Calculated properties

## ordered Hf0.5Zr0.5O2 in Pc, S at the O position (SO) (site 4 of 4), 1 of 16 replaced
DFT-r2SCAN results
remark: doubtful: it includes the strain energy of another functional's geometry
substitutional energy: 4.99 eV

## lead tin sulfide PbSnS2 in Pmc21, (110)-oriented surface, 14.8 Å slab
DFT-PBE results
ionization potential: 4.78 eV

## Ba-Cd compound BaCd11 in I41/amd
SevenNet-0 (machine-learned potential) results
Hill shear modulus: 6.26 GPa
Young's modulus (Voigt–Reuss–Hill average): 17.87 GPa
C11: 47.03 GPa
C12: 38.16 GPa
C13: 35.33 GPa
C33: 51.72 GPa

## magnesium antimonide MgSb2 in P21/m, (010)-oriented surface, 10.1 Å slab
DFT-PBEsol results
surface energy: 0.49 J m⁻²

## copper aluminum telluride CuAlTe2 in R-3m, (11-20)-oriented surface, 8.0 Å slab
DFT-PBE results
average nearest-neighbor distance: 2.483 Å
slab thickness between the outermost nuclei: 10.76 Å
shortest nearest-neighbor distance: 2.425 Å

## ordered Ge1.5Si1.5N4 in Cc, vanadium at the Ge position (site 2 of 3), 1 of 6 replaced
DFT-PBE results
largest local magnetic moment (spin contribution): 0.894 Bohr magnetons

## titanium ruthenium oxide TiRuO4 in I41md, (110)-oriented surface, 6.9 Å slab
PW91 results
density of states within about 0.2 eV of the Fermi energy: 0.756 states/eV per atom

## manganese telluride MnTe2, (001) thin film, t ≈ 8 Å, outermost Mn atoms replaced with Cr
DFT (LDA) results
density of states within about 0.2 eV of the Fermi energy: 0.571 states/eV per atom
electron spin polarization in an energy window around E_F: 77.31 %
largest local magnetic moment (spin contribution): 3.526 Bohr magnetons

## BaZn2As2 in Pnma, (010) surface, 6.3 Å film
DFT (LDA) results
theoretical bandgap: 0.51 eV
experimental value: bulk BaZn2As2 (tetragonal ThCr2Si2-type (beta), I4/mmm): band gap = 0.23 eV (ceramic, four-probe dc conductivity)

## TiNbN2 in I41/amd, (001) surface, 8.6 Å film
DFT-PBEsol results
E_vac − E_F: 2.93 eV

## W2MoS3Se3 in Cm, sheet, 2 layers
PBE+D3(BJ) results
remark: doubtful
conduction band minimum below the vacuum level: 4.19 eV

## Ru-Ag compound RuAg2 in Fm-3m, (111)-oriented surface, 7.2 Å slab
DFT (LDA) results
density of states at the Fermi level: 0.813 states/eV per atom
electron spin polarization in an energy window around E_F: -58.07 %
largest local magnetic moment (spin contribution): 1.581 Bohr magnetons

## Hg7Se2Te5 in Cm
DFT (LDA) results
atomic volume: 32.0 Å3/atom

## HfZrSi2O8 in I-4m2
DFT-PBE results
direction-averaged hole mass m_h (harmonic mean): 2.421 m_0

## copper indium telluride CuInTe2 in P3m1
DFT-PBE results
remark: without LO-TO splitting
ω_max(Γ): 181 cm^-1

## LiPS3 in C2/m, (110) surface, 16.9 Å film
vdW-DF2 results
remark: doubtful: it includes the strain energy of another functional's geometry
surface energy: 0.25 J m⁻²